{"compound": "Hg2P3Cl", "space_group": "C2/c", "system": "+1.6% uniaxial strain along [100]", "method": "HSE06@PBE", "calculated smallest direct gap [eV]": 2.169}
{"compound": "hexagonal LiBeAs", "space_group": "P63/mmc, hexagonal", "method": "HSE06@PBE", "calculated smallest direct gap [eV]": 2.518}
{"compound": "trigonal ordered MoS0.5Te1.5", "space_group": "P3m1, trigonal", "system": "ε_biax = +1% in the (0001) plane", "method": "rev-vdW-DF2", "remark": "doubtful: the gap is so narrow that the bands may be crossed or inverted", "calculated smallest direct gap [eV]": 0.485}
{"compound": "tetragonal SiHfO4", "space_group": "P4/nbm, tetragonal", "method": "HSEsol", "calculated smallest direct gap [eV]": 5.798}
{"compound": "rocksalt TlBr", "lab value": "TlBr (Pm-3m): smallest direct gap 3.02 eV", "method": "HSE06", "calculated smallest direct gap [eV]": 2.871}
{"compound": "monoclinic NbO2", "space_group": "C2/m, monoclinic", "system": "under biaxial strain of +2.4% in the (100) plane, other dimensions fixed", "method": "r2SCAN+rVV10", "remark": "doubtful: the gap is so narrow that the bands may be crossed or inverted", "calculated smallest direct gap [eV]": 0.414}
{"compound": "monoclinic ordered Ge0.5Si0.5O2", "space_group": "C2, monoclinic", "system": "ε_biax = -0.8% in the (001) plane", "method": "GLLB-SC", "calculated smallest direct gap [eV]": 7.917}
{"compound": "MgZn2O3", "space_group": "R3", "system": "at 5 GPa", "lab value": "MgZn2O3 (alloy, P63mc): band gap 3.99 eV (film, optical transmission)", "method": "GLLB-SC", "calculated smallest direct gap [eV]": 3.619}